Calculated properties

Experiment gives PbS0.5Se0.5 (alloy, Fm-3m) a band gap of 0.33 eV (300 K). When ordered PbS0.5Se0.5 [Pmm2] is calculated with GW (G0W0@PBE), the calculated bandgap is 0.9 eV. When KBa2PCl2 [P-6m2] is calculated with PBE0, the calculated bandgap is 2.7 eV. When Ga4TeSe3 [P3m1] (at 2 GPa) is calculated with HSE06@PBE, the calculated bandgap is 1.0 eV. We ran vdW-DF-cx on B4N3P [Amm2] and found that its calculated bandgap is 0.5 eV. We ran optB86b-vdW on Sn2ZnSe3 [P-3m1] and found that its calculated bandgap is 0.0 eV. When YScGaN3 [P3m1] is calculated with HSE06 hybrid DFT, the calculated bandgap is 1.9 eV. When InFeNP [Pmm2] is calculated with rev-vdW-DF2, the calculated bandgap is 0.0 eV. When ordered Hf0.5Zr0.5O2 [P-4m2] is calculated with HSE06@PBE, the calculated bandgap is 6.3 eV. We ran PW91 on ordered PtNiGe0.5Si1.5 [Pm] and found that its calculated bandgap is 0.0 eV. We ran DFT (PBE) on PtPdSi [F-43m] (+1.5% biaxial strain parallel to (001)) and found that its calculated bandgap is 0.0 eV. When TiNbN2 [P4/mmm] (+2.4% biaxial strain parallel to (110)) is calculated with rSCAN, the calculated bandgap is 0.0 eV. We ran DFT (PBEsol) on Na4HgP2 [R-3m] and found that its calculated bandgap is 0.9 eV. We ran HSE06@PBE on LuNbO4 [P2/c] (+0.75% biaxial strain parallel to (001)) and found that its calculated bandgap is 5.4 eV. We ran PBE+D3(BJ) on quartz-type GaAsO4 and found that its calculated bandgap is 3.3 eV. When AuSbTeSe [R3m] is calculated with DFT-LDA, the calculated bandgap is 0.0 eV. When Sn3S4Se2 [P3m1] (+3.6% biaxial strain in (0001), no Poisson relaxation) is calculated with LAK, the calculated bandgap is 1.3 eV. We ran RPBE on RuCuAl6 [P-6m2] and found that its calculated bandgap is 0.0 eV. When MnP2FeO6 [R3] (-1.5% biaxial strain in the (0001) plane, other dimensions held) is calculated with DFT (PBE), the calculated bandgap is 0.7 eV. We ran DFT-LDA on BaMg2P2 [P-3m1] (+2.25% biaxial strain in the (0001) plane) and found that its calculated bandgap is 1.0 eV. We ran vdW-DF-cx on TiSiO4 [P2_1/c] (in the GeSiO4 lattice) and found that its calculated bandgap is 1.5 eV. We ran optB88-vdW on Sr2HfO4 [I4/mmm] (in the Sr2TiO4 lattice) and found that its calculated bandgap is 4.2 eV. We ran WC on Pb2ZrTiO6 [Pmm2] (+1.6% biaxial strain in the (001) plane) and found that its calculated bandgap is 2.3 eV. We ran DFT (PBEsol) on Ba3MgNb2O9 [P-3m1] (under 5 GPa) and found that its calculated bandgap is 2.9 eV. We ran DFT (PBEsol) on ScInAlN3 [P3m1] (P3m1 configuration, 17% heteroatomic pairs) and found that its calculated bandgap is 0.9 eV. When Ge5Si3 [P3m1] (+1% biaxial strain in the (0001) plane) is calculated with HSE06@PBE, the calculated bandgap is 0.8 eV. In experiments on GaAs (phase not stated), the band gap is 1.42 eV (crystalline material). We ran PBE0 on SC16 GaAs [Pa-3] (remark: doubtful: the k-mesh, or the interpolation on it, may be too coarse) and found that its calculated bandgap is 0.6 eV. We ran HSEsol on PbMgSSe [Pm] (under 2 GPa) and found that its calculated bandgap is 0.0 eV. When ordered Ta0.75Nb0.25N [C2] is calculated with GW (G0W0@PBE), the calculated bandgap is 0.7 eV. When Bi2O2Se [I4/mmm] (+0.75% uniaxial deformation along [001]) is calculated with HSEsol, the calculated bandgap is 1.0 eV. Experimentally, AlF3 (R-3c) has a band gap of 11.0 eV (approximate value). We ran DFT-LDA on alpha-AlF3 [R-3c] and found that its calculated bandgap is 8.1 eV. In experiments on Ba0.5Sr0.5TiO3 (alloy, Pm-3m), the optical gap is 3.96 eV (film). When ordered Ba0.5Sr0.5TiO3 [P4/mmm] (+1.5% uniaxial deformation along [001]) is calculated with PBE0, the calculated bandgap is 3.8 eV. We ran HSE06 hybrid DFT on ScIn2AlO6 [R3] and found that its calculated bandgap is 4.5 eV.